First-principles data

Q: What does DFT (PBEsol) give for FeCoS2 in R-3m, rhombohedral?
A: The density of states within about 0.2 eV of the Fermi energy is 0.954 states/eV per atom, the mean carrier speed at the Fermi energy is 1.910 10⁵ m/s, the spin polarisation near the Fermi level is -58.74 % and the largest local magnetic moment (spin contribution) is 2.887 Bohr magnetons.

Q: What does DFT (r2SCAN) give for ordered In0.875Al0.125As0.75Sb0.25 in Pm, monoclinic?
A: The cell volume per atom is 29 A^3/atom.

Task: estimate the DFT (PBEsol) result for Sn2PbSeTe2 in P3m1, trigonal.
Answer: cell volume per atom 30 A^3/atom

Task: estimate the DFT (PBEsol) result for MoRu in P-6m2, hexagonal (+1.6% (0001) biaxial strain, out-of-plane dimension fixed).
Answer: lowest optical phonon frequency at Γ (imaginary shown as negative) 131.7 1/cm

Task: estimate the PET-OMAD-S (machine-learned potential) result for ZrTaSiGe in Pmm2.
Answer: cell volume per atom 17 A^3/atom

Q: What does PBE+D3(BJ) give for cubic Na2S (-0.5% (001) biaxial strain)?
A: The E_strain is 0.305 meV/atom and the average in-plane stress (tensile positive) is -0.326 GPa.

Q: What does WC give for rock-salt PbTe in Fm-3m, cubic (-2% (001) biaxial strain)?
A: The cell volume per atom is 32 A^3/atom.
When unstrained PbTe (Fm-3m) is measured, the volume is 33.90 Å³/atom (diffraction).

Q: What does DFT (PBE) give for ordered AlSb0.75As0.25 in Amm2, orthorhombic (+1.6% (001) biaxial strain, out-of-plane dimension fixed) (remark: without LO-TO splitting)?
A: The highest-frequency Γ mode without LO–TO splitting is 328 1/cm.

Task: estimate the DFT (PBE) result for ordered Ba0.5Ca0.5TiO3 in Imm2, orthorhombic.
Answer: electron effective mass 0.94 m_e

Q: What does SevenNet-0+D3(BJ) (machine-learned potential) give for SrPb2Zr2Nb2O12 in R-3m, rhombohedral (remark: without LO-TO splitting)?
A: The highest-frequency Γ mode without LO–TO splitting is 866 1/cm.

Task: estimate the hybrid DFT (HSE06) result for HfZr2SiO8 in Amm2, orthorhombic.
Answer: calculated min. direct gap 5.180 eV

Task: estimate the DFT (r2SCAN) result for ScHfCu2 in P4/mmm, tetragonal (+1% strain applied along the [100] axis).
Answer: cell volume per atom 17 A^3/atom